Computed values

Q: What does r2SCAN+rVV10 give for Nb4P3N (R-3m)?
A: The mean atomic volume is 14.7 A^3/atom.

Task: estimate the r2SCAN result for SrLa3SbSe4 (P-1, no. 2).
Answer: E_f -2.09 eV/atom

Q: What does B3LYP give for CaTiO3 (R-3, no. 148)?
A: The E_f is -3.43 eV/atom.
In the lab, CaTiO3 (Pnma) shows a formation enthalpy of -1660.6 kJ/mol (298 K).

Q: What does r2SCAN give for the (1 0 1) facet of LiGaSiSe4 (I-4, no. 82) (remark: may be polar)?
A: The E_surf is 0.52 J m-2.

Task: estimate the HSE06 result for ScVO4 (P2/c, no. 13).
Answer: calculated E_gap 3.38 eV
When ScVO4 (I41/amd) is measured, the optical gap is 3.49 eV (77 K, lowest band of the luminescence excitation spectrum).

Q: What does r2SCAN give for CrIrSi2 (P21/c, no. 14) (ISPIN = 1)?
A: The E_f is -0.36 eV/atom.

Task: estimate the r2SCAN result for MoFeC (Pna21, no. 33).
Answer: ρ 8.03 g/cc, cohesive energy Ec 5.84 eV/atom and DOS at EF 0.643 per eV per atom

Q: What does r2SCAN+U+rVV10 give for NiSn2O5 (Cmcm, no. 63)?
A: The ρ is 6.10 g/cc and the decomposition energy ΔEd (compound minus competing phases) is 120 meV/atom.

Q: What does r2SCAN give for BaSrYTaO6 (P21, no. 4)?
A: The ρ is 6.71 g/cc, the decomposition energy ΔEd (compound minus competing phases) is 11 meV/atom and the cohesive energy Ec is 6.76 eV/atom.

Task: estimate the HSE06 result for NaSrGeNbO6 (R3, no. 146).
Answer: calculated E_gap 4.66 eV

Task: estimate the r2SCAN+rVV10 result for Ti2SiS5 (P1).
Answer: mean atomic volume 20.4 A^3/atom

Task: estimate the r2SCAN result for BaCrMoTe4 (P-1, no. 2).
Answer: calculated smallest direct gap 0.76 eV